DFT results

When Ge replacing Si in B20 RuSi (1 in 16) is calculated with r2SCAN meta-GGA, the cell parameter a is 4.719 Å, the average of the 13 shortest interatomic distances from the doping site is 2.741 Å and the atomic volume change ΔΩ/Ω_0 is 0.603 %.

When S replacing Cl in rock salt AgCl (1 in 16) is calculated with PET-MAD-S 1.6+D3(BJ) (machine-learned potential), the energy of substitution is 0.9 eV.

When neutral interstitial H in NaAg2 (Fd-3m) (24-atom cell, Na-rich) is calculated with DFT-LDA (remark: doubtful: it includes the strain energy of another functional's geometry), the formation enthalpy is 0.2 eV.

When the (100) facet of TaWN2 (Imm2) (5.8 Å film) is calculated with DFT (PBEsol), the WF is 4.6 eV.

We ran DFT (PBEsol) on a neutral vacant O site (next to 1 Nb) in orthorhombic perovskite RbNbO3 (30-atom cell) and found that its theoretical largest energy gap near the Fermi level is 1.688 eV and its theoretical HOMO-LUMO gap is 0.000 eV.

We ran DFT (PBEsol) on Al3In3P4As2 (Cm) and found that its average distance from In to its 4 nearest neighbors is 2.553 Å and its average distance from Al to its 4 nearest neighbors is 2.419 Å.

When LiNbO3-type MgTiO3 is calculated with MACE-MPA-0 (machine-learned potential), the single-crystal elastic constant C44 is 63.31 GPa, the maximum phonon frequency at Γ (simulation cell) is 786.6 cm⁻¹, the Poisson's ratio (Hill) is 0.290, the polycrystalline longitudinal elastic wave velocity v_l is 8.244 km/s, the polycrystalline shear wave velocity is 4.483 km/s and the elastic-constant Debye temperature T_D is 677.9 K. In the lab, MgTiO3 (R-3) shows a Debye temperature of 687 K (from elastic constants, from the density and sound velocities measured by Liebermann). In the lab, MgTiO3 (ilmenite structure, R-3) shows a longitudinal speed of sound of 8.38 km/s (polycrystal) and a transverse speed of sound of 4.49 km/s (polycrystal).

We ran PBEsol0 on rock-salt CsCl (Fm-3m) and found that its theoretical largest energy gap near the Fermi level is 6.923 eV and its theoretical HOMO-LUMO gap is 6.923 eV. Experiment gives CsCl (Pm-3m) a band gap of 8.3 eV.

We ran RPBE on S replacing N (site 2 of 4) in Si2GeN4 (P21/m) (1 in 16) and found that its theoretical largest energy gap near the Fermi level is 2.888 eV and its theoretical HOMO-LUMO gap is 0.000 eV.

When Cd2Zn4S3Se3 (Cm) is calculated with r2SCAN meta-GGA, the m_h* (harmonic average over directions) is 0.342 m₀.

We ran DFT-LDA on ZnHgB4C2Si2 (Pm) (remark: doubtful: the cell and its end members may not have kept one structure) and found that its mixing enthalpy with respect to Pmn21 HgB2CSi and Pmn21 ZnB2CSi is -0.190 meV/atom.

We ran r2SCAN meta-GGA on the (110) facet of 3C-SiC (F-43m) (10.8 Å film, hydrogen-capped) and found that its ionization potential (IP) is 5.3 eV.

When a sheet of ZrSeTe (P3m1) (1 layer) is calculated with PBE+D3(BJ), the average nearest-neighbour interatomic distance is 2.754 Å, the vertical height h between the lowest and highest atoms is 3.407 Å and the cell parameter a is 3.827 Å.

We ran DFT (PBEsol) on the (11-20) facet of ordered Si0.5Ge0.25Sn0.25 (R3m) (8.1 Å film, hydrogen-capped) and found that its surface energy γ relative to the bulk crystal and gas-phase H2 is 0.158 J m-2.

We ran DFT (PBEsol) on TaNbAsP (Imm2) and found that its compression modulus is 196 GPa.

When Ba2SnTiO6 (Fm-3m) is calculated with WC, the m_h* (harmonic average over directions) is 1.085 m₀.

When GeSiO4 (C2221) is calculated with r2SCAN meta-GGA, the cell volume per atom is 15 A^3/atom.

When a thin (110)-oriented layer of NaCl (about 8 Å thick, with Ag for the outermost Na) is calculated with PBE+rVV10L, the ionization potential (IP) is 6.6 eV.

We ran PW91 on the (100) facet of PdSe2 (Pa-3) (12.6 Å film) (remark: doubtful: it includes the strain energy of another functional's geometry) and found that its surface energy γ is 0.1 J m-2.

We ran optB88-vdW on a two-dimensional (2D) nanosheet of GeSb2Se2Te2 (R3m) (1 layer) (remark: doubtful) and found that its ionization potential (IP) is 5.1 eV.

We ran PET-OMat-S+D3(BJ) (machine-learned potential) on a neutral Ga-on-Te antisite in Ga2TeSe (P63mc) (32-atom cell, from the pure elements) and found that its formation enthalpy is 2.2 eV.

When a neutral W-on-Mo antisite (site 2 of 2) in NbWMo2S8 (Pmm2) (24-atom cell, from the pure elements) is calculated with r2SCAN+rVV10 (remark: doubtful: it includes the strain energy of another functional's geometry), the formation enthalpy is 0.3 eV.

When the (11-20) facet of Pb3Sn2SSe4 (R3m) (8.5 Å film) is calculated with DFT (PBEsol), the surface energy γ is 0.3 J m-2.

When the (11-20) facet of In3P2As (P3m1) (4.3 Å film) is calculated with PBE+D3(BJ) (remark: doubtful: it includes the strain energy of another functional's geometry), the surface energy γ is 0.7 J m-2.

We ran rSCAN on Sb4SeS2Te3 (Cm) and found that its theoretical band gap E_g is 0.0 eV.

When the (010) facet of Ga-I (3.9 Å film) is calculated with r2SCAN+D3(BJ) (remark: doubtful: it includes the strain energy of another functional's geometry), the surface energy γ is 0.8 J m-2. Experimentally, Ga (Cmce) has a mean surface energy of 0.77 J/m² (293 K).

When Hf2PtNiSn2 (R3m) is calculated with DFT (PBEsol) (remark: without LO-TO splitting), the highest-frequency Γ mode without LO–TO splitting is 234 cm⁻¹.

We ran AM05 on the (001) facet of m-HfO2 (7.8 Å film) and found that its electron affinity χ is 2.8 eV. As measured, HfO2 (phase not stated) has an electron affinity of 2.5 eV.

When Ga2AlSbAs2 (Imm2) is calculated with SevenNet-0 (machine-learned potential), the E_f is -0.3 eV atom⁻¹.

We ran vdW-DF-cx on the (11-20) facet of CoCu (P-6m2) (5.0 Å film) and found that its magnetic moment per atom is 0.9 μB per atom.

When Al replacing Sn in zinc blende Sn0.5Ge0.5 (1 in 16) is calculated with optB88-vdW (remark: doubtful), the average DOS within approximately ±0.4 eV of the Fermi level is 0.119 states/eV per atom.

When a sheet of BiInSe3 (R3m) (3 layers) is calculated with r2SCAN+D4 (remark: doubtful), the electron affinity χ is 5.7 eV.